DFT results

Crystal; Symmetry; measured; Theory; Result
AgHg2GaTe4; I-42m; -; r²SCAN; "e-ph coupling parameter for 0.1 doped holes per atom using the r²SCAN functional 0.32; ω_log (r2SCAN, 0.1 holes/atom) 5.7 meV; anisotropic Tc at a doping of 0.1 holes per atom (r2SCAN) 0.0 K; superconducting critical temperature Tc at a hole concentration of 0.1 per atom in r2SCAN 0.0 K"
Sc4GaTe3; P2/c; -; r2SCAN+rVV10; atomic volume 24 Å³/atom
ordered ZnSe₀.₈S₀.₂; I-4; ZnSe0.8S0.2 (P63mc): band gap = 2.84 eV (nanostructure, UV-vis absorption edge); HSE06; calculated band gap 2.5 eV
ordered Cd₀.₂Zn₀.₈Se; I-4m2; -; AMSET without the carriers' screening of phonons (r2SCAN's bands fitted to HSE06's, with spin-orbit coupling); "polar optical phonon (POP) fraction of intrinsic electron scattering at 900 K 96 %; n-type power factor anisotropy at 900 K (AMSET, best-axis peak over worst-axis value at the same doping) 1.0; n-type PF_max at 900 K (AMSET, best axis) 5.0 μW/(cm K²); electrical conductivity σ calculated with AMSET for 10¹⁹ cm⁻³ electron doping at 900 K 118 S/cm; electron drift mobility μ computed using AMSET at a carrier density of 10¹⁹ cm⁻³ and 900 K 74 cm²/Vs"
BaKO₆Ta₂; P4/mmm; -; G0W0 from r2SCAN; "Fermi-level band narrowing in r2SCAN-based single-shot GW 5 %; occupied band width W_occ (G0W0 starting from r²SCAN) 0.72 eV; quasiparticle renormalization factor Z at EF from G₀W₀ on top of r²SCAN 0.653"
gallium orthotantalate; I4₁md; -; HSE06; "HSE06 frequency of the strongest IR mode 225 1/cm; maximum IR mode intensity calculated with HSE06 1910 km/mol per formula unit; HSE06 total integrated infrared absorption intensity per unit volume 114.51 km/mol per Å³; HSE06-calculated ratio of the strongest infrared line's strength to the summed strength of all lines 26 %; highest zone-centre vibrational wavenumber from HSE06, excluding the LO shift 879 1/cm"
BCuSSe; Cc; -; the Bethe-Salpeter equation for an X-ray absorption spectrum (on r2SCAN's bands); BSE absorption cross-section at the first S K-edge peak 0.26 Mb
AlKSb₄; Pnma; -; r²SCAN; "Debye velocity vD 2.10 km/s; max. P-wave velocity VP over all directions 3.97 km/s; slowest speed of sound in any crystal direction 1.58 km/s; polycrystalline specific acoustic impedance ρv_L 14.4 MRayl; minimum lattice thermal conductivity at 300 K (Cahill model) 0.36 W m-1 K-1"
Rh2O3; Pbcn; -; GLLB-SC; calculated difference between the direct and fundamental band gaps (GLLB-SC) 0.00 eV
Al₂Au₂Zn; P-3m1; -; r²SCAN; B0 117 GPa
Ag₃Mg₅; I4/mcm; -; r²SCAN; atomic volume 19 Å³/atom
AsInTeZn; R3m; -; HSE06+D3; atomic volume 27 Å³/atom